Calculated properties

We ran r2SCAN on Sc2Se2O6ClF (space group No. 6) and found that its mean F–neighbor distance (2 nearest neighbors) is 2.459 Å and its mean Cl–neighbor distance (2 nearest neighbors) is 2.464 Å.
We ran HSE06 on LaPdSi (space group I41md) (+2.25% uniaxial strain along [110]) and found that its computed E_gap is 0.00 eV.
When CdAl2S4 (space group No. 111) is calculated with MS2, the computed min. direct gap is 3.062 eV. Measurements on CdAl2S4 (I-4) find a band gap of 3.82 eV (single crystal, 295 K, transmittance and reflectance).
When LaLu3Se4F4 (space group No. 44) (lattice fixed to that of LaLu3S4F4) is calculated with r2SCAN (remark: without LO-TO splitting), the maximum zone-center phonon frequency (no LO-TO splitting) is 417 cm^-1.
When Pd3MgCu2 (space group No. 164) is calculated with EAM (force field) (remark: doubtful: it relaxed to a cell whose proportions differ from the given one's by over 8%; without LO-TO splitting), the maximum zone-center phonon frequency (no LO-TO splitting) is 255 cm^-1.
When Sr3Cu2Mg2P4 (space group No. 164) is calculated with LDA, the formation energy from the elements is -0.94 eV atom⁻¹.
When MnAu2 (space group I4/mmm) is calculated with HSE06, the average volume per atom is 17.1 Å³ per atom.
When ordered CdS0.8Se0.2 (space group No. 160) is calculated with PBEsol (remark: without LO-TO splitting), the maximum zone-center phonon frequency (no LO-TO splitting) is 293 cm^-1.
We ran SevenNet-0 (machine-learned potential) on Li4CdN2 (space group No. 166) and found that its compression modulus is 62 GPa.
We ran HISS on VTiCN (space group No. 160) (5 GPa) and found that its lowest zone-center optical phonon frequency (negative if imaginary) is 208.5 cm^-1.
We ran PET-OMat-S (machine-learned potential) on Cu2CdTiS2Se2 (space group No. 42) and found that its formation energy from the elements is -0.64 eV atom⁻¹.
We ran HSE03 on SnPtS4 (space group No. 10) and found that its computed min. direct gap is 0.477 eV.
We ran PBEsol on B2Al2PSb2As (space group C2) and found that its compression modulus is 86 GPa.
When ordered Mg0.4Zn0.6S0.2Se0.8 (space group No. 160) is calculated with r2SCAN, the formation energy from the elements is -1.12 eV atom⁻¹.
We ran HSE06 on ordered Si0.5Sn0.5 (space group No. 15) and found that its average volume per atom is 26.7 Å³ per atom.
When LaBrI2 (space group Cmcm) is calculated with HSE06+D3, the longest I bond length in the first coordination shell is 3.418 Å.
When V4CN (space group No. 12) is calculated with PET-OMat-S (machine-learned potential) (remark: without LO-TO splitting), the maximum zone-center phonon frequency (no LO-TO splitting) is 714 cm^-1.
We ran PBEsol on Fr2MoOBr5 (space group I4mm) and found that its compression modulus is 10 GPa.
When 8H-SiC (space group No. 186) (uniaxially strained by -3% along [1-100]) is calculated with PBEsol, the strain energy is 13.73 meV/atom and the applied uniaxial stress (σ > 0 for tension) is -14.21 GPa.
We ran PET-OMat-S (machine-learned potential) on HfTi2GeC4 (space group No. 156) and found that its compression modulus is 151 GPa.
When Ge8SiC (space group No. 44) is calculated with LDA, the density of states N(E) averaged over approximately E_F ± 0.2 eV is 0.090 states/eV per atom.
When AuAgCl6 (space group No. 148) (-1% equibiaxial strain in (0001)) is calculated with DD-PBE0 (remark: doubtful: the step to a band edge, which was taken from another method's bands, may not hold here), the computed E_gap is 1.33 eV.
We ran v2-sregTM on Cs4BeSb2 (space group No. 166) and found that its computed min. direct gap is 1.249 eV.
When Zr2Se (space group No. 164) is calculated with SCAN (remark: doubtful: it includes the strain energy of another functional's geometry), the formation energy from the elements is -0.95 eV atom⁻¹.